formula, space group, system, functional, calculated band gap Eg [eV], measured
LaI3 (lanthanum iodide), No. 148, "freestanding sheet, layer number N = 1", HSE06@PBE, 5.14, bulk LaI3 (Cmcm): band gap 3.3 eV
TaPbSe2 (11-20), No. 187, 3.5 Å thick film, PBE, 0.00, "bulk TaPbSe2 (P-6m2): band gap 0 eV (a metal, no gap)"
Ga3Al2NP4 (11-20), No. 160, 5.6 Å thick film, PBE, 0.57, -
ordered GaP0.5Sb0.5, No. 156, -, r2SCAN, 0.00, -
ScNbGa2, -, "(110)-oriented slab, thickness ≈ 8 Å", PBE, 0.00, -
Mn2SiGe, P21, "(100) surface, 13.8 Å film", LDA, 0.00, -
Ti2CO (11-20), No. 166, 9.0 Å thick film, PBE, 0.00, -
Co2AgCu2 (001), No. 12, 4.3 Å thick film, RPBE, 0.00, -
PbSrSn2O6, No. 123, -, PBEsol, 1.36, -
Cs2MgAsI, No. 9, -, HSE03, 1.79, -
o-hafnium oxide (100), No. 29, 5.2 Å thick film, HSE06@PBE, 5.84, HfO2 (phase not stated): band gap 6.0 eV (gate dielectric)
ordered Ga0.5Al1.5S3 (010), No. 8, 7.2 Å thick film, vdW-DF, 1.54, -
TaSnTe4, No. 10, "freestanding sheet, 2-layer stack", PBE+D3(BJ), 0.00, -
Hf2VRh, P4/mmm, "(110) surface, 4.5 Å film", PBE, 0.00, -
In3PAsSb (100), No. 44, 6.5 Å thick film, HSE06, 0.79, -
BAs (boron arsenide), No. 187, "freestanding sheet, 2-layer stack", HSE06@PBE, 1.10, "bulk BAs (zincblende, F-43m): band gap 1.83 eV (single crystal, UV-Vis transmission)"
L10 NiCu (110), No. 123, 3.5 Å thick film, LDA, 0.00, -
InGa2Al3As6, No. 8, -, r2SCAN, 1.37, -
W2MoCrN4, Cm, -, HSE06, 0.00, -
ordered W0.5Mo0.5Se2, No. 51, "freestanding sheet, 4-layer stack", PBE+D3(BJ), 0.89, "W0.5Mo0.5Se2 (monolayer, P63/mmc): optical gap 1.63 eV (monolayer, 12 K, photoluminescence)"
2H-GaCuO2 (10-10), -, 10.5 Å thick film, HSE06+D3(BJ), 1.93, "bulk GaCuO2 (Pna21): band gap 1.47 eV (powder, diffuse reflectance absorption edge)"
In2S3, R-3c, "(10-11) surface, 5.5 Å film", HSE06@PBE, 2.35, bulk In2S3 (I41/amd): band gap 2.1 eV
RhCo (11-20), No. 166, 3.9 Å thick film, PBE, 0.00, -
zinc blende aluminum arsenide (110), No. 216, 8.1 Å thick film, PBE+D3(BJ), 1.10, bulk AlAs (F-43m): band gap 2.16 eV (approximate)